Computed values

When MgAl2O4 (Fd-3m) is measured, the C44 is 154 GPa (single crystal). According to PBE, normal spinel magnesium aluminum oxide has an elastic modulus C33 of 255 GPa, an elastic modulus C44 of 141 GPa and an elastic modulus C66 of 141 GPa.

According to optB88-vdW, cubic perovskite BZO has an elastic modulus C33 of 308 GPa, an elastic modulus C44 of 86.6 GPa and an elastic modulus C66 of 86.6 GPa.

According to r2SCAN0, yttrium chromate(V) (I4_1/amd) has an elastic modulus C33 of 347 GPa, an elastic modulus C44 of 55.5 GPa and an elastic modulus C66 of 17.5 GPa.

According to BLYP, skutterudite LaRu4P12 has an elastic modulus C33 of 249 GPa, an elastic modulus C44 of 95.2 GPa and an elastic modulus C66 of 95.2 GPa.

According to PBE+D3, CsTi3Bi5 (P6/mmm) has an elastic modulus C33 of 28.2 GPa, an elastic modulus C44 of 13.9 GPa and an elastic modulus C66 of 26.1 GPa.

At the r2SCAN+D4 level, LuMnO3 (P63cm) shows an elastic modulus C33 of 368 GPa, an elastic modulus C44 of 106 GPa and an elastic modulus C66 of 57.8 GPa.

According to MS2, HfB2O5 (P2_1/c) has an elastic modulus C33 of 465 GPa, an elastic modulus C44 of 158 GPa and an elastic modulus C66 of 138 GPa.

At the r2SCAN level, Nb2CAs MAX phase (P63/mmc) shows an elastic modulus C33 of 374 GPa, an elastic modulus C44 of 171 GPa and an elastic modulus C66 of 115 GPa.

According to LAK, Si2ON2 (Cmc21) has an elastic modulus C33 of 378 GPa, an elastic modulus C44 of 152 GPa and an elastic modulus C66 of 81.8 GPa.

When CoSi (P213) is measured, the C44 is 115.9 GPa (single crystal, 300 K). At the optB86b-vdW level, B20 CoSi (P213) shows an elastic modulus C33 of 375 GPa, an elastic modulus C44 of 122 GPa and an elastic modulus C66 of 122 GPa.

At the HSEsol level, marcasite-type iron diselenide shows an elastic modulus C33 of 246 GPa, an elastic modulus C44 of 81.0 GPa and an elastic modulus C66 of 130 GPa.

According to revTPSS, wurtzite copper(I) hydride has an elastic modulus C33 of 169 GPa, an elastic modulus C44 of 32.7 GPa and an elastic modulus C66 of 30.5 GPa.